First-principles data

r2SCAN+U gives Fe<sub>2</sub>Ga<sub>2</sub>As<sub>2</sub>O<sub>9</sub> [Pbam, no. 55] an average volume per atom of 12.4 Å³ per atom.

r2SCAN+U gives Mg10Ni9O21 [P-3c1] an average volume per atom of 9.4 Å³ per atom.

perturbation theory (r2SCAN) gives Li<sub>6</sub>Hf<sub>2</sub>Zr<sub>5</sub>TiNi<sub>8</sub>In<sub>6</sub>Pb<sub>2</sub> [Cm, no. 8] (temperature: 300, bands: hse06, carriers: electrons, doping: 19) an ion-clamped dielectric constant passed to AMSET of 22.6.

DFT-r2SCAN predicts that MgBeBN [P6<sub>3</sub>/mmc, no. 194] has a net spin moment of 0.00 μ_B/atom.

DFT-r2SCAN gives AgAl<sub>4</sub>Sb<sub>3</sub>Te<sub>2</sub> [I-4m2, no. 119] a r2SCAN high-frequency relative permittivity of 9.05.

harmonic phonons in HSE06 (as a correction to r2SCAN's, with PBEsol+U's Born charges) gives V<sub>2</sub>SiO<sub>4</sub> [Pnma, no. 62] (element: V) a lowest zone-center optical phonon frequency (HSE06, imaginary shown as negative) of 105 cm⁻¹, a HSE06 hybrid-functional frequency of the top Gamma-point mode excluding the LO shift of 970 cm⁻¹, a wavenumber of the softest cell-doubling phonon with the HSE06 hybrid functional (negative when imaginary) of 61 cm⁻¹, a frequency of the most unstable phonon mode in HSE06 (negative, or 0 if all modes are stable) of 0 cm⁻¹, a HSE06 maximum phonon frequency ω<sub>max</sub> of 1034 cm⁻¹ and an average phonon frequency (HSE06) of 445 cm⁻¹.

DFT-r2SCAN predicts that TiO<sub>2</sub> (11-21) [P-31m, no. 162] has a surface energy per unit area of 0.93 J/m2. In the lab, TiO2 (rutile, P42/mnm) shows a mean surface energy of 2.2 J/m² (surface enthalpy).

r2SCANh gives LiNb<sub>3</sub>O<sub>8</sub> [P2<sub>1</sub>/c, no. 14] a theoretical VBM–CBM gap of 4.48 eV. Measurements on it find a band gap of 3.76 eV (powder, diffuse reflectance).

DD-RSH-CAM with spin-orbit coupling gives GeSiAs<sub>2</sub> [P2/m, no. 10] a theoretical DD-RSH-CAM minimum direct gap minus fundamental gap of 0.00 eV.

DFT-r2SCAN gives MgZn<sub>4</sub>InAlO<sub>8</sub> [Pm, no. 6] an electron DOS mass of 0.31 m_0, a DOS effective mass m<sub>d</sub>* for holes of 2.81 m_0, a minimum interband spacing to the next-higher band over near-edge electron states of 0.82 eV, a lightest principal electron mass of 0.27 m_0, an effective electron mass m<sub>n</sub>* in the direction of largest mass of 0.49 m_0 and an energy separation between the CBM and the opposite-spin conduction band edge of 0.00 eV.

DFT-r2SCAN gives Sc<sub>3</sub>PS<sub>2</sub> [Immm, no. 71] an E<sub>form</sub> of -2.02 eV atom⁻¹.

DFT-r2SCAN predicts that the (110) surface of LiCu2S2 [I-42d] has a surface energy per unit area of 0.46 J/m2.

DFT-r2SCAN predicts that Nb<sub>2</sub>WTe<sub>3</sub>S<sub>6</sub> [Pmc2<sub>1</sub>, no. 26] has a bandwidth of hyperbolic dispersion of 0.13 eV, a metric chroma (C*) of 9, a CIELAB L* of 65, an a* of 9, a CIELAB b* of 0.0 and a smallest principal plasma frequency ħω_p of 1.03 eV.

DFT-r2SCAN gives MoAlGe [Fdd2, no. 43] a net spin moment of 0.00 μ_B/atom.

DFT-r2SCAN predicts that LiBaYMg<sub>2</sub>Ag<sub>2</sub>Sb<sub>4</sub> [P2<sub>1</sub>/m, no. 11] has an E<sub>form</sub> of -0.74 eV atom⁻¹.

HSE06 with spin-orbit coupling predicts that LuBiAlTe3 [P-3m1] has a k-space distance between the Weyl points nearest E<sub>F</sub> (HSE06) of 0.00 Å⁻¹ and a common logarithm of the number of conduction electrons per cubic centimetre at 300 K at the HSE06 level of 17.2.